First-principles data

We ran HSE06 on the Au3Pt2(10-11) surface (R-3m, rhombohedral) (7.3 Å film) and found that its theoretical bandgap energy is 0.00 eV. When CoRuScZr (F-43m, cubic) is calculated with r²SCAN+rVV10, the density of states within about 0.4 eV of the Fermi energy is 0.477 states/eV per atom. When the In2Te(010) surface (Cmcm, orthorhombic) (12.9 Å film) is calculated with r²SCAN+SOC, the electron work function is 4.48 eV. We ran r2SCAN on a N_O center (6-fold site) in IrMgNa2O4 (P2/m, monoclinic) (6.25% N) and found that its density of states within about 0.4 eV of the Fermi energy is 0.280 states/eV per atom, its DOS spin polarization near E_F is -49.14 %, its net spin magnetic moment per cell is 4.934 Bohr magnetons and its largest single-site spin moment (m_max) is 0.717 Bohr magnetons. We ran r2SCAN on an Ag_Ca^× center in AgCaF3 (R3c, rhombohedral) (30-atom cell) and found that its average displacement of first-nearest-neighbor atoms away from the defect site is -0.007 Å and its maximum host-atom displacement is 0.373 Å. When the (110) surface of NbNiCuAl (F-43m) (4.2 Å film) is calculated with r²SCAN+rVV10, the surface energy γ is 2.22 J/m^2. When CdMgPd9Ta (I4/mmm, tetragonal) is calculated with HSE06, the density of states within about 0.4 eV of the Fermi energy is 0.431 states/eV per atom. We ran r2SCAN on MgRuIrSn (F-43m) and found that its atomic volume is 15.6 Å^3/atom. In the lab, bulk GaTaO4 (P2/c) shows a band gap of 4.61 eV (powder, diffuse reflectance). We ran mTASK on the gallium orthotantalate(100) surface (C2/m, monoclinic) (18.0 Å film) and found that its theoretical bandgap energy is 3.40 eV. We ran HSE06 on S6Sr (C2/c, monoclinic) and found that its formation energy is -0.54 eV atom⁻¹. When an O_i^× center in sodium orthotitanate (P-1, triclinic) (36-atom cell, from the pure elements) is calculated with MACE-MPA-0 (machine-learned potential), the E_form is 0.04 eV. We ran AM05 on the (100) surface of HfNi2Cu (I4/mmm) (7.5 Å film) (remark: doubtful: it includes the strain energy of another functional's geometry) and found that its surface energy γ is 2.62 J/m^2. When Ag3SF2 (Immm) is calculated with HSE06 (remark: doubtful: it includes the strain energy of another functional's geometry), the formation energy is -0.72 eV atom⁻¹. We ran PBEsol on the B2 uranium monoarsenide(110) surface (14.6 Å film) and found that its electron work function is 3.56 eV. When a C_i^× center in CuIn2Pt9 (P4/mmm, tetragonal) (24-atom cell) is calculated with TM, the power reflection coefficient at 589 nm is 66.03 %, the refractive index at a wavelength of 589 nm is 2.773, the k (589 nm) is 4.291, the refractive index at a wavelength of 193 nm is 1.831 and the k (193 nm) is 1.643. When ScSiY (I4/mmm, tetragonal) is calculated with r²SCAN+D3(BJ), the formation energy is -0.77 eV atom⁻¹.